DFT results

MgNiO2 (space group Pmmm), -1.5% uniaxial strain along [001] by DFT-PBEsol -> highest Gamma-point phonon wavenumber of the calculated cell 558.5 cm⁻¹, highest spin moment of any atom 1.280 Bohr magnetons, strain energy 2.105 meV atom⁻¹, axial stress under uniaxial loading (tensile positive) -5.127 GPa
Sr2ScRuO6 (space group Fm-3m) by HSEsol (remark: not the ground state; without LO-TO splitting) -> ω_max(Γ) 873 cm⁻¹
IrNiGeSi (space group Pmn2_1) by hybrid DFT (HSE06) (remark: doubtful: it includes the strain energy of another functional's geometry) -> E_form -0.6 eV atom⁻¹
Na3Li3TePo2 (space group Imm2) by DFT-PBEsol -> bulk modulus B 21 GPa
Cs2Te5 (space group C2/m) by DFT (r2SCAN) -> atomic volume 44 Å³ per atom
stannite-type Cu2CdSnTe4, +1.5% uniaxial strain along [100] by DFT (LDA) -> atomic volume 28 Å³ per atom
PtSeS (space group P2/m) by optB88-vdW (remark: doubtful: it includes the strain energy of another functional's geometry) -> PtS2–PtSe2 mixing energy (R-3m endmembers as reference) 3.891 meV atom⁻¹
zincblende AlSb, +1.6% biaxial strain in the (110) plane by N12-SX -> calculated Eg 1.7 eV [observed: unstrained AlSb (F-43m): band gap 1.65 eV (300 K)]
Ta2O5 (space group Pbam) by BEEF-vdW -> calculated smallest valence-to-conduction band gap at the same k-point 3.080 eV [observed: Ta2O5 (Amm2): band gap 4.0 eV (powder, diffuse reflectance)]
NaScCu2Cl6 (space group R-3) by DFT (LDA) (remark: doubtful) -> conduction-band effective mass 2.64 mₑ
SrMgPdSnGe (space group C222_1) by PET-OMat-S (machine-learned potential) -> polycrystalline shear modulus in the Voigt-Reuss-Hill approximation 25.40 GPa, VRH Young's modulus 65.95 GPa, highest Gamma-point phonon wavenumber of the calculated cell 275.1 cm⁻¹, SrMgPdGe2–SrMgPdSn2 mixing energy (I-4m2 endmembers as reference) 3.319 meV atom⁻¹, Poisson's ratio νH in the Hill approximation 0.298, polycrystalline longitudinal sound velocity 3.908 km s⁻¹
FeP2 (space group I4/mcm) by DFT-PBEsol -> atomic volume 12 Å³ per atom
MgPtPd2 (space group P4/mmm) by PET-OMat-S (machine-learned potential) -> bulk modulus B 143 GPa
Y6AlGaC2 (space group Fm-3m) by MS-B86bl -> E_form -0.5 eV atom⁻¹
In2AlP2As (space group P-3m1) by hybrid DFT (HSE06) -> near-Fermi-level density of states (DOS, window half-width ≈ 0.2 eV) 0.319 states/eV per atom
BaSr2Ca2O5 (space group C2/m) by DFT-PBEsol -> E_form -2.8 eV atom⁻¹
Nb4Rh (space group I4/m) by HISS -> atomic volume 17 Å³ per atom
K3GaP2O8 (space group C2/m) by MACE-MPA-0 (machine-learned potential) -> E_form -2.3 eV atom⁻¹
Sr2Li2MgO2Se2 (space group I4/mmm) by MACE-MPA-0+D3(BJ) (machine-learned potential) -> atomic volume 17 Å³ per atom
K2ZnPbO4 (space group P2/m) by DFT-PBEsol -> atomic volume 14 Å³ per atom
PbAg2Se2 (space group P-3m1) by DFT (LDA) -> atomic volume 23 Å³ per atom
Sc2AuAl3 (space group Pmm2) by HSE12s -> near-Fermi-level density of states (DOS, window half-width ≈ 0.2 eV) 0.476 states/eV per atom
Rb2LuInI6 (space group Fm-3m) by DFT-PBEsol -> mean clamped-ion dielectric constant 4.323, directionally averaged long-wavelength refractive index 2.079, birefringence n∥ − n⊥ relative to the optic axis 0.000
SrPd2SiP (space group I4mm) by HSE12 (remark: without LO-TO splitting) -> ω_max(Γ) 340 cm⁻¹
NaScBi2O6 (space group R3), -3% biaxial strain in the (0001) plane by DFT-PBEsol (remark: doubtful) -> static dielectric constant κ 21
In2Si2O7 (space group P2_1/c) by r2SCAN+D3(BJ) -> mean clamped-ion dielectric constant 3.248, directionally averaged long-wavelength refractive index 1.802
Zr2TaRu6Zn3 (space group Cmmm) by DFT-PBEsol -> bulk modulus B 215 GPa
stannite Cu2MnSnS4 (space group I-42m) by r2SCAN+rVV10 -> magnetization M 0.6 μ_B/atom [observed: saturation moment per atom 0.5875 μB (in a saturating field, 1.4 K, vibrating-sample magnetometry)]
D019 Fe3Sn (space group P6_3/mmc), +3.6% shear strain between [11-20] and [0001] by DFT (r2SCAN) -> lowest q = 0 optical phonon frequency ν_opt (minus sign if imaginary) 98.10 cm⁻¹
TaAu3 (space group Pmmn) by DFT-PBEsol -> near-Fermi-level density of states (DOS, window half-width ≈ 0.2 eV) 0.327 states/eV per atom
RbAgSi2 (space group P4/mmm) by TASK -> reciprocal of the direction-averaged inverse hole effective mass 0.706 mₑ
YZnSbS (space group R-3m) by HSE06+D3(BJ) -> calculated smallest valence-to-conduction band gap at the same k-point 0.892 eV, reciprocal of the direction-averaged inverse hole effective mass 0.271 mₑ, polycrystalline shear modulus in the Voigt-Reuss-Hill approximation 23.97 GPa, VRH Young's modulus 64.56 GPa, elastic modulus C11 110.2 GPa, elastic modulus C12 61.80 GPa